Computed values

SrPb3S4 (space group Cmmm); PBEsol; calculated minimum vertical band gap: 0.598 eV
KSc2BiO6 (space group R3), at 8 GPa; WC; calculated minimum vertical band gap: 1.513 eV
rhombohedral CdPbF6 (space group No. 148); QSGW; calculated minimum vertical band gap: 7.394 eV
MgHg2Te3 (space group Cmc21); GW (G0W0 from PBEsol); calculated minimum vertical band gap: 0.836 eV
tetragonal Ca3ZnO4 (space group No. 139); HSE06; calculated minimum vertical band gap: 4.556 eV
trigonal Ga4Al2P5Sb (space group No. 156), in the Ga4Al2As5Sb lattice; HSE06; calculated minimum vertical band gap: 0.359 eV
SnB2TiSe6 (space group R-3); HSE06; calculated minimum vertical band gap: 1.087 eV
tetragonal LaVO4; HSE03; calculated minimum vertical band gap: 4.289 eV
monoclinic Mo2S2SeTe (space group No. 8), under biaxial strain of +2% in the (100) plane; HSE06+D3(BJ); calculated minimum vertical band gap: 1.550 eV; energy relative to the unstrained structure: 11.78 meV per atom; avg. in-plane stress (+ = tension): 4.935 GPa
BaZnAsF (space group P4/nmm); PBEsol+D3(BJ); calculated minimum vertical band gap: 0.199 eV
tetragonal Sr3Sc2O5Te (space group No. 123); HSE06; calculated minimum vertical band gap: 3.363 eV; median energy of optical transitions: 7.795 eV
orthorhombic RbBeCl3 (space group No. 36); HISS; calculated minimum vertical band gap: 7.495 eV
monoclinic BaCO3; HSE06; calculated minimum vertical band gap: 6.419 eV
monoclinic Sn2GeSi (space group No. 5); HSEsol; calculated minimum vertical band gap: 0.516 eV
chalcopyrite-type ZnSnP2; PBEsol0; calculated minimum vertical band gap: 2.229 eV; vs lab value: band gap = 1.64 eV (chalcopyrite, photoelectrochemical measurement)
rhombohedral P (space group No. 166), at a pressure of 4 GPa; HSE06+D3; calculated minimum vertical band gap: 2.393 eV; vs lab value: P (black phosphorus, Cmce) at ambient pressure: band gap = 0.31 eV (single crystal, literature experiment)